At the PBEsol level, AuIn in #166 shows an electronic density of states near the Fermi level (within about 0.2 eV) of 0.349 states/eV per atom, a mean Fermi velocity ⟨v_F⟩ of 12.92 10⁵ m/s and an energy per atom referenced to the Cmmm structure of -14.42 meV atom⁻¹.

At the r2SCAN level, Mo3Ag in #221 shows a heat of formation of 0.45 eV atom⁻¹.

At the PBE level, δ′-NbN in P63/mmc (+0.8% uniaxial strain along [0001]) shows an electronic density of states near the Fermi level (within about 0.2 eV) of 0.196 states/eV per atom, a mean Fermi velocity ⟨v_F⟩ of 4.558 10⁵ m/s, an E_strain of 1.149 meV atom⁻¹ and a uniaxial stress (tension positive) of 4.327 GPa.

At the PBE level, a sheet of WSeTe shows an ionization potential of 4.79 eV.

At the PBE level, PdCrO2 in C2/m (+3% biaxial strain in the (001) plane) shows a net spin moment of 0.00 Bohr magnetons per atom.

According to PET-MAD-S 1.6+D3(BJ) (machine-learned potential), K5CuS3 in #189 has a heat of formation of -1.08 eV atom⁻¹.

According to PBE, L12 MnZn3 (remark: not the ground state) has a crystallographic density D_x of 7.466 g/cm3, a mean nearest-neighbour (NN) spacing of 2.703 angstrom, a unit cell dimension a of 3.822 angstrom and a mean distance between the zinc site and the 12 closest atoms of 2.703 angstrom. Experiment gives MnZn3 (Pm-3m) a = 3.85 Å (L1_2, alpha, stable below 320 C).

At the PBEsol level, Co6Al2C in P4/mmm shows a crystallographic density D_x of 7.485 g/cm3, a mean nearest-neighbour (NN) spacing of 2.115 angstrom, a unit cell dimension a of 3.671 angstrom, a cell length c of 6.909 angstrom and an avg. 1NN shell distance (Co site) of 2.371 angstrom.

According to r2SCAN, a sheet of MoS2 (+1% uniaxial strain along the shortest lattice vector) has a computed band gap of 1.58 eV.

According to LDA, Mn3Fe5 in Cmm2 has a net spin moment of 1.50 Bohr magnetons per atom.

According to PBEsol, ZnO in F-43m has an average volume per atom of 11.8 Å3/atom. Measurements on ZnO (P63mc) find a volume of 11.90 Å³/atom (293 K, diffraction).

According to PET-MAD-S 1.6 (machine-learned potential), Zr3Al3C5 in #194 (-1% equibiaxial strain in (0001)) has an E_strain of 3.557 meV atom⁻¹ and an average in-plane stress (tensile positive) of -4.709 GPa.

According to PET-OMAD-S+D3(BJ) (machine-learned potential), Ga4Se3S in #156 has a heat of formation of -0.56 eV atom⁻¹.

At the r2SCAN level, Ga3P2As in #44 shows a bulk modulus B of 82 GPa.

At the SevenNet-l3i5 (machine-learned potential) level, HfZrTi2O8 in Pm (+1.6% biaxial strain in the (001) plane) shows an E_strain of 2.803 meV atom⁻¹ and an average in-plane stress (tensile positive) of 1.473 GPa.

According to rigid-ion Morse (force field), MgZnO2 in #156 has an average volume per atom of 11.8 Å3/atom.

At the PBEsol level, Ta2O5 in #8 (+1.5% shear, axes [100] and [010]) shows a computed band gap of 3.06 eV. Experimentally, unstrained Ta2O5 (phase not stated) has a band gap of 4.1 eV (approximate value).

At the SevenNet-l3i5 (machine-learned potential) level, Ga3ScO6 in #146 shows a heat of formation of -2.22 eV atom⁻¹.

At the PBE level, ZrTiO4 in #65 (uniaxial strain ∥ [001]: +1.5%, transverse dimensions constant) shows an E_strain of 3.276 meV atom⁻¹ and a uniaxial stress (tension positive) of 6.265 GPa.

At the PW91 level, ZnTiIr2 in #225 ((111) in-plane biaxial strain of -2.4%, no out-of-plane cell relaxation) shows a computed band gap of 0.00 eV.

According to PBE+D3, HgTe in #216 (external pressure of 4 GPa) (remark: without LO-TO splitting) has a top zone-centre optical mode of 132 cm-1. Experimentally, HgTe (zinc blende, F-43m) has a highest zone-centre phonon of 116 cm⁻¹ (film, 1.5 K, resonant Raman scattering).

According to HSE06@PBE, SnGe2O6 in #21 has a computed band gap of 4.14 eV.

According to GW (G0W0 from PBE), ZrWO5 in #6 has a computed minimum direct band gap of 2.296 eV.

At the PBEsol level, InVO3 in #161 (-2.4% uniaxial strain parallel to [0001]) shows a mean lateral strain ε_lat of 0.683 %.